First-principles data

1. InGaNAs in P3m1: LDA cell volume per atom 18.0 Å³/atom
2. VW$_2$MoS$_8$ in P3m1: PBE+D3(BJ) cell volume per atom 17.1 Å³/atom
3. Nb2AsP in Imm2, +3% uniaxial strain along [010]: PET-OMAD-S (machine-learned potential) cell volume per atom 16.5 Å³/atom
4. Cu3Au-type AuAg$_3$, on the lattice of MgAg3: PBE polycrystalline Poisson's ratio ν (Hill average) 0.373, v$_L$ (polycrystal) 3.300 km s⁻¹, transverse sound velocity v$_t$ of the polycrystalline aggregate 1.486 km s⁻¹, Θ$_D$ (elastic) 190.4 K
5. ScIn$_3$O$_6$ in R3, +1.5% biaxial strain in the (0001) plane: PBEsol strain energy E$_s$ 5.204 meV per atom, mean in-plane stress σ$_∥$ (positive = tensile) 4.612 GPa
6. Zn$_4$S$_2$SeTe in P3m1: PET-OMat-S (machine-learned potential) single-crystal elastic constant C44 22.14 GPa, polycrystalline Poisson's ratio ν (Hill average) 0.302, v$_L$ (polycrystal) 4.352 km s⁻¹, transverse sound velocity v$_t$ of the polycrystalline aggregate 2.317 km s⁻¹, Θ$_D$ (elastic) 269.8 K
7. HfNb$_3$N$_4$ in P$\bar{6}$m2, -2.25% biaxial strain in the (10-10) plane: PBE mean density of states in a window of roughly ±0.2 eV centred on E$_F$ 0.203 states/eV per atom
8. ordered Al$_{0.75}$In$_{0.25}$ in I4/mmm, -1% biaxial strain in the (001) plane: LDA mean density of states in a window of roughly ±0.2 eV centred on E$_F$ 0.431 states/eV per atom, average electron speed at the Fermi level 14.45 10⁵ m/s
9. ordered Mg$_{0.75}$Zn$_{0.25}$O in P4/mmm: LDA formation energy from the elements -2.76 eV per atom
10. scheelite ThGeO$_4$, +0.75% biaxial strain in the (001) plane: r2SCAN strain energy E$_s$ 1.389 meV per atom, mean in-plane stress σ$_∥$ (positive = tensile) 2.318 GPa
11. TaMoSe$_4$ in Pmmn: PBE+D3(BJ) lattice parameter a 3.352 Å, lattice parameter b 12.56 Å, cell parameter along the c axis 5.820 Å, ρ$_{calc}$ 8.035 g cm⁻³, mean nearest-neighbor separation 2.552 Å, min. Mo–1NN distance 2.546 Å
12. LaRh$_3$ in R$\bar{3}$m, at 3 GPa: PBEsol relative volume variation -1.710 %
13. BiMn$_2$SbO$_6$ in R3, spins ferromagnetic: PBEsol+U net magnetization 0.80 μ_B/atom
14. Ca$_2$AlTaO$_6$ in P4/mmm: revTPSS formation energy from the elements -3.02 eV per atom
15. NbN in Fm-3m, on the lattice of HfN: PBEsol single-crystal elastic constant C44 72.98 GPa, polycrystalline Poisson's ratio ν (Hill average) 0.303, v$_L$ (polycrystal) 6.959 km s⁻¹, transverse sound velocity v$_t$ of the polycrystalline aggregate 3.702 km s⁻¹, Θ$_D$ (elastic) 548.5 K [expt.: unstrained NbN (Fm-3m): C44 117 GPa (295 K, neutron scattering), Poisson's ratio 0.26 (sound velocity), Debye temperature 363 K (calorimetric, heat capacity); unstrained NbN (hexagonal epsilon-NbN, P63/mmc): longitudinal speed of sound 8.77 km/s (ceramic, 300 K, ultrasonic interferometry), transverse speed of sound 4.91 km/s (ceramic, 300 K, ultrasonic interferometry)]
16. TaNbCN in R3m: PBE (remark: doubtful: it includes the strain energy of another functional's geometry) formation energy from the elements -0.94 eV per atom